Simulation summary

compound & space group & case & theory & remark & result & expt. \\
\hline
stibnite Sb2S3 & Pnma & - & PET-OMat-S+D3(BJ) (machine-learned potential) & - & energy of formation -0.39 eV/atom & formation enthalpy = -36 kcal/mol (298 K) \\
NaGaAs & C2/m & - & HSE06 & - & computed smallest direct gap 1.036 eV & - \\
V$_{2}$IrNi$_{2}$Si$_{4}$ & P3m1, #156 & - & PBEsol & - & lattice constant a 3.827 Å; lattice constant c 9.986 Å; density 6.869 g/cm³; mean distance to the nearest neighbour 2.361 Å; shortest distance from Ni to its first shell of neighbours 2.328 Å; longest distance from Ni to its first shell of neighbours 2.420 Å & - \\
Zr$_{3}$O & P6$_{3}$22, #182 & +0.5% biaxial strain in the (0001) plane & SevenNet-l3i5 (machine-learned potential) & - & volume 18.3 Å³/atom & unstrained Zr3O (R-3c): volume = 17.83 Å³/atom (diffraction) \\
CrPt$_{3}$ & P6$_{3}$/mmc, #194 & spins up-down-up-down & AM05 & - & net moment 0.00 μB/atom & CrPt3 (Pm-3m): net moment = 0.63 μB/atom (from the magnetisation, on an annealed alloy) \\
Sr2Zn7Al & P-4m2 & - & SevenNet-0 (machine-learned potential) & without LO-TO splitting & top optical phonon 191 cm-1 & - \\
TiMnPd6 & P4/mmm & at 10 GPa & AM05 & - & net moment 0.52 μB/atom & - \\
ZrMo$_{2}$Se$_{8}$ & P$\bar{3}$m1, #164 & - & r2SCAN & doubtful: it includes the strain energy of another functional's geometry & energy of formation -0.40 eV/atom & - \\
Hf4AgIn3 & I4/mmm & +2% biaxial strain in the (100) plane & PBEsol & - & density of states within about 0.2 eV of the Fermi level 0.771 states/eV per atom; energy relative to the unstrained cell 6.912 meV/atom; mean in-plane stress, positive in tension 2.630 GPa & - \\
YAu$_{4}$In & Cmmm, #65 & - & rMS-RPBEl & - & density of states within about 0.2 eV of the Fermi level 0.462 states/eV per atom & - \\
Ta5W4Mo & P4/mmm & - & PET-MAD-S 1.6 (machine-learned potential) & - & elastic constant C44 64.28 GPa; Poisson's ratio (Hill average) 0.352; longitudinal speed of sound in a polycrystal 3.943 km/s; transverse speed of sound in a polycrystal 1.886 km/s; elastic Debye temperature 246.3 K & - \\
Ti$_{4}$AlN$_{3}$ MAX phase & - & - & HISS & - & computed band gap 0.00 eV & band gap = 0 eV (a metal, no gap) \\
Zr$_{2}$MnCu & Immm, #71 & +1.5% biaxial strain in the (001) plane & SG4 & - & volume 16.4 Å³/atom & - \\
Sr$_{2}$AuAsO$_{6}$ & C2/m, #12 & - & PBEsol & without LO-TO splitting & top optical phonon 705 cm-1 & - \\
Pb$_{3}$SnTi$_{2}$O$_{9}$ & Pm, #6 & - & PBEsol & doubtful & mean electron mass 3.22 m_e & - \\
MnB4 & Immm & spins 120° spiral & r2SCAN+rVV10 & - & volume 7.3 Å³/atom & MnB4 (C2/m): volume = 7.33 Å³/atom (diffraction) \\
BaSbAs & P2$_{1}$/m, #11 & +0.5% uniaxial strain along [001] & PBEsol & - & volume 31.3 Å³/atom & - \\
C$_{2}$N$_{2}$Te$_{3}$ & Pnma, #62 & - & HSE06 & - & computed smallest direct gap 2.320 eV & - \\
MgCd$_{2}$Sn$_{2}$S$_{5}$ & R$\bar{3}$m, #166 & on the lattice of MgCd2Sn2Se5 & r2SCAN & - & mean distance to the nearest neighbour 2.872 Å; mean distance from the S site to its 6 nearest neighbours 2.895 Å & - \\
BaLaZnNbO6 & P1 & -2% uniaxial strain along [001] & PBEsol & - & volume 13.0 Å³/atom & - \\
Cu$_{4}$Ag$_{2}$PdIn$_{3}$Sn$_{2}$ & Pm, #6 & +1% uniaxial strain along [001] & PBEsol & - & volume 19.1 Å³/atom & - \\
Sr$_{2}$FeZnO$_{6}$ & Fm$\bar{3}$m, #225 & - & CHGNet 0.3.0 (machine-learned potential) & without LO-TO splitting & top optical phonon 567 cm-1 & - \\
Cs$_{2}$Ca$_{2}$PAs & P4mm, #99 & - & LDA & - & hole mass (harmonic mean over directions) 1.044 m_e & - \\
Co$_{3}$Ni & P6$_{3}$/mmc, #194 & at 8 GPa & PBEsol & - & density 9.756 g/cm³; mean distance to the nearest neighbour 2.410 Å; shortest distance from Ni to another atom 2.417 Å & - \\